Computed values

| formula | symmetry | case | theory | remark | result | lab value |
|---|---|---|---|---|---|---|
| K₂GaO₂F | P3̄m1 | - | HSE06 | without LO-TO splitting | highest zone-center phonon 545 cm⁻¹ | - |
| Ti5Pd | Cmmm | +1% uniaxial strain along [100] | MACE-MPA-0 (machine-learned potential) | - | lowest optical phonon at the zone centre (negative if imaginary) 55.64 cm⁻¹ | - |
| P | R3̄m | at 4 GPa | HSE06+D3 | - | lattice constant a 7.455 Å; lattice constant c 10.08 Å; density 2.545 g/cm³; mean distance to the nearest neighbour 2.175 Å; shortest distance from P to its first shell of neighbours 2.175 Å; longest distance from P to its first shell of neighbours 2.176 Å | P (yellow, I-43m) at ambient pressure: density 1.828 g/cm³ |
| SrRhF₆ | R3̄ | - | PBEsol | without LO-TO splitting | highest zone-center phonon 600 cm⁻¹ | - |
| SiC | P6̄m2 | - | r2SCAN+rVV10 | - | volume 14 Å³ per atom | SiC (R3m): volume 10.33 Å³/atom (diffraction) |
| B2CTe | I-42d | - | r²SCAN | - | elastic Debye temperature 735.9 K | - |
| Y₂IrSi | Amm2 | uniaxial strain ∥ [001]: -1% | r2SCAN+SOC | - | calculated band gap 0.0 eV | - |
| SnHfSiGeO₇ | P1 | - | PBEsol | - | lowest optical phonon at the zone centre (negative if imaginary) 63.87 cm⁻¹; mean electronic relative permittivity 4.314; long-wavelength refractive index (mean over directions) 2.077 | - |
| AuCuSc₂Te₄ | I4̄2m | - | HISS | - | volume 32 Å³ per atom | - |
| SrZrPd2 | P4/mmm | - | PBEsol | - | bulk modulus 81 GPa | - |
| K2GaYO4 | P2/m | - | r²SCAN | doubtful: two programs disagree under PBEsol | lowest optical phonon at the zone centre (negative if imaginary) -32.36 cm⁻¹ | - |
| h-BN | - | [11̄00] axis strained by +3.6%, remaining dimensions unchanged | HSE06 | - | calculated band gap 5.3 eV | unstrained BN (hexagonal, P63/mmc): band gap 5.97 eV (bulk) |